DFT results

| formula | space group | case | method | calculated band-gap energy [eV] | experiment |
|---|---|---|---|---|---|
| KPt2B2 | I4/mmm, No. 139 | - | r2SCAN meta-GGA | 0.00 | - |
| RbB5C | Pm | - | an optimally tuned hybrid with spin-orbit coupling | 2.14 | - |
| LiAlSiS4 | P222, No. 16 | - | HSE06 hybrid DFT | 4.25 | - |
| LuAlCO | P3m1, No. 156 | - | HSE06 hybrid DFT | 2.18 | - |
| magnesium polonide (MgPo) | F-43m, No. 216 | - | r2SCAN+rVV10 | 1.74 | - |
| Hg3BO3 | R-3 | - | HSE06 hybrid DFT | 2.11 | - |
| Hg2In4SeS7 | R3m, No. 160 | start: r²SCAN | GW (G₀W₀@r2SCAN) | 1.30 | - |
| ZnNbVO6 | Cm, No. 8 | - | r2SCAN+rVV10 | 2.55 | - |
| Na2MgSiS4 | I-4, No. 82 | - | HSE06 hybrid DFT | 4.54 | - |
| Th2O2NF | R-3m | - | r2SCAN meta-GGA | 3.41 | - |
| Hf2N2S | P-3m1, No. 164 | - | r2SCAN meta-GGA | 1.20 | - |
| CaPdCu2Zn2 | Amm2 | - | r2SCAN meta-GGA | 0.00 | - |
| CuScS2 | R-3m | - | r2SCAN meta-GGA | 1.44 | CuScS2 (P3m1): band gap = 2.05 eV (powder, diffuse reflection spectroscopy) |
| Tl2SnP2S6 | P-3, No. 147 | - | HSE06 hybrid DFT | 1.10 | - |
| AlO(OH) | R3m | - | HSE06 hybrid DFT | 7.88 | - |
| WSeS | P-6m2 | - | HSE06 hybrid DFT | 1.26 | WSeS (P3m1): optical gap = 1.9 eV (film, 1 layer, 0 K, photoluminescence) |
| Tl2AcAgTe3 | R3m, No. 160 | - | HSE06 hybrid DFT | 1.42 | - |
| Ti4OS7 | P21/m, No. 11 | - | r2SCAN meta-GGA | 0.18 | - |
| barium iron tantalate (Ba2FeTaO6) | P4/mmm, No. 123 | - | HSE06 hybrid DFT | 2.20 | - |
| Cs2TlAgF6 | Fm-3m, No. 225 | - | HSE06 hybrid DFT | 2.39 | - |
| antimony telluroiodide (SbTeI) | C2/m, No. 12 | - | vdW-DF3-opt2 | 0.70 | SbTeI (phase not stated): optical gap = 1.25 eV (along c, light polarised E parallel to c) |
| CsInSBr2 | Cmce, No. 64 | - | an optimally tuned hybrid with spin-orbit coupling | 4.72 | - |
| Sc4O4(OH)3F | Cm, No. 8 | start: HSE06 | GW (G₀W₀@HSE06) | 7.78 | - |
| Zn2GaSbO6 | R3 | - | DD-r2SCANH with spin-orbit coupling | 4.46 | - |